Calculated properties

Calculations on tetragonal GeO4Zr (P-4m2, No. 115) with MACE-MPA-0 (machine-learned potential) yield a lowest ω_opt(Γ) (< 0 if imaginary) of -69.01 cm-1.
Calculations on a two-dimensional (2D) nanosheet of germanium selenide (+1.5% biaxial strain in its plane) with DFT (LDA) yield an electron affinity of 3.7 eV.
Calculations on tetragonal MoNi (P4/mmm, No. 123) with DFT (LDA) yield a formation energy per atom of 0.0 eV/atom.
With LAK, we obtain for SrAl2ZrO6 (R32) a calculated band-gap energy of 4.0 eV.
Calculations on cubic AgAlCu2 (F-43m, No. 216) with PET-OMAD-S (machine-learned potential) yield a V/N of 13 Å³ per atom.
Calculations on tetragonal Ge2LaNi2 (I4/mmm, No. 139) (+1% uniaxial strain along [001]) with DFT-PBEsol yield a V/N of 17 Å³ per atom.
Calculations on BaTiTe2H2 (Pmm2) with DFT-PBE (remark: doubtful: the gap is so narrow that the bands may be inverted) yield a hole effective mass mh* harmonically averaged over directions of 0.308 m₀.
Calculations on cubic O6PbSrTiZr (F-43m, No. 216) with DFT-PBEsol yield a V/N of 13 Å³ per atom.
Calculations on orthorhombic ordered Sn0.5Ge0.5O2 (Cmmm, No. 65) (-0.8% uniaxial strain along [100]) with rigid-ion Morse (force field) (remark: without LO-TO splitting) yield a highest phonon wavenumber at q = 0 (without LO–TO splitting) of 925 cm-1.
With LDA (VWN), we obtain for Mn3NiN (Pm-3m) a net magnetization of 0.0 μB/atom.
Calculations on tetragonal ordered BaTi0.5Zr0.5O3 (P4/mmm, No. 123) with HSE03 yield a calculated band-gap energy of 2.9 eV. As measured, BaTi0.5Zr0.5O3 (alloy, Pm-3m) has a band gap of 3.3 eV (diffuse reflectance).
Calculations on tetragonal ordered Sc0.25In0.25Al0.5N (I-4, No. 82) (+1.2% uniaxial strain along [001]) with PET-OMAD-S (machine-learned potential) yield a V/N of 13 Å³ per atom.
Calculations on a sheet of SnGeSb4Te8 with PET-OMAD-S (machine-learned potential) yield a formation energy per atom of -0.1 eV/atom.
With DFT (r2SCAN), we obtain for monoclinic ordered Hf0.125Zr0.75Ti0.125N (P2/m, No. 10) a V/N of 12 Å³ per atom.
Calculations on orthorhombic ordered Nb0.5Ta0.5Ti3Si4 (Pmm2, No. 25) with DFT-PBE yield a density of states within about 0.4 eV of the Fermi energy of 0.601 states/eV per atom.
With DFT-PBE, we obtain for tetragonal GaNiZn2 (P4/mmm, No. 123) (+1.5% biaxial strain in the (001) plane) a density of states within about 0.2 eV of the Fermi energy of 0.375 states/eV per atom and an average in-plane normal stress (+ tensile, − compressive) of 0.751 GPa.
With DFT-PBE, we obtain for Al4PAs3 (Amm2) (+2.25% biaxial strain in the (001) plane, other dimensions held) an average distance from each atom to its closest neighbor of 2.474 Å, a shortest Al–neighbor distance in the first coordination shell of 2.446 Å and a longest Al–neighbour distance in the first coordination sphere of 2.525 Å.
Calculations on hexagonal molybdenum phosphide (P-6m2, No. 187) (+2% biaxial strain in the (0001) plane, other dimensions held) with LAK yield a calculated band-gap energy of 0.0 eV. In experiments on unstrained MoP (P-6m2), the band gap is 0 eV (a metal, no gap).
Calculations on rhombohedral Ge9Si5 (R3m, No. 160) (-0.8% biaxial strain in the (0001) plane) with DFT-PBEsol yield a V/N of 21 Å³ per atom.
With DFT-PBE, we obtain for theta-aluminum oxide a density of 3.509 g/cm^3, an average distance from each atom to its closest neighbor of 1.803 Å, a lattice parameter a of 11.93 Å, a unit cell dimension b of 2.941 Å, a unit-cell parameter c of 5.671 Å and an angle between the a and c axes of the conventional cell of 104.0 deg. In experiments on it, the density is 3600 kg/m³, or 3.6 g/cm³ (θ, approximate value) and a = 11.854, b = 2.904, c = 5.622 Å (neutron powder diffraction, on the paper's own axes).
With r2SCAN+rVV10, we obtain for CdPbSe2 (P-6m2) (on the lattice of CdSnSe2) an average distance from each atom to its closest neighbor of 2.682 Å and a mean bond length between the Pb site and its 3 nearest neighbours of 2.828 Å.
Calculations on tetragonal GaNiSn (I4mm, No. 107) with DFT-PBEsol yield a density of 8.030 g/cm^3, an average distance from each atom to its closest neighbor of 2.583 Å, a lattice parameter a of 2.971 Å, a unit-cell parameter c of 11.58 Å and a mean bond length between the Ni site and its 12 nearest neighbours of 2.745 Å.
Calculations on hexagonal InNi2 (P63/mmc, No. 194) (at 2 GPa) with DFT-PBE (remark: doubtful) yield a density of states within about 0.2 eV of the Fermi energy of 0.646 states/eV per atom.
With DFT-PBEsol, we obtain for rhombohedral Ag2CoCu2 (R3m, No. 160) (+0.5% biaxial strain in the (0001) plane) a V/N of 14 Å³ per atom.
Calculations on orthorhombic ordered Ge0.5Si0.5O2 (Cmmm, No. 65) (+3% uniaxial strain along [010]) with DFT-PBEsol yield a lowest ω_opt(Γ) (< 0 if imaginary) of 181.8 cm-1 and a relative permittivity εr (electronic contribution, averaged over directions) of 3.945.
Calculations on Mg2GeO4 (Fd-3m) (+2% biaxial strain in the (110) plane) with DFT-PBEsol yield a lowest ω_opt(Γ) (< 0 if imaginary) of 190.2 cm-1, a relative permittivity εr (electronic contribution, averaged over directions) of 3.426 and an orientationally averaged refractive index in the long-wavelength limit of 1.851. In the lab, unstrained Mg2GeO4 (Fd-3m) shows a refractive index of 1.769 (powder, at 589 nm, grain immersion in white light).
Calculations on rhombohedral germanium monosulfide (R3m, No. 160) (-3% biaxial strain in the (0001) plane) with DFT (LDA) yield a lowest ω_opt(Γ) (< 0 if imaginary) of 139.8 cm-1.
With DFT-PBE, we obtain for wurtzite BP (P63mc) (+2% biaxial strain in the (0001) plane) a lattice parameter a of 3.262 Å, a unit-cell parameter c of 5.294 Å, a density of 2.844 g/cm^3, an average distance from each atom to its closest neighbor of 1.990 Å, a shortest P–neighbor distance in the first coordination shell of 1.990 Å and a longest P–neighbour distance in the first coordination sphere of 1.995 Å. As measured, unstrained BP (cubic, F-43m) has a density of 2.97 g/cm³.
Calculations on trigonal MgPb2S2Se (P3m1, No. 156) with DFT-PBEsol yield a formation energy per atom of -0.6 eV/atom.
Calculations on trigonal AlGa2P2Sb (P3m1, No. 156) with DFT (LDA) yield a formation energy per atom of -0.3 eV/atom.
Calculations on tetragonal C2Co2La (I4/mmm, No. 139) with DFT-PBEsol yield a density of 7.850 g/cm^3, an average distance from each atom to its closest neighbor of 2.131 Å, a lattice parameter a of 3.344 Å, a unit-cell parameter c of 10.62 Å and a mean bond length between the C site and its 4 nearest neighbours of 1.939 Å.
With HSE06@PBE, we obtain for monoclinic S2Se4Sn3 (C2/m, No. 12) (C2/m order with 33% unlike pairs) a calculated band-gap energy of 1.1 eV.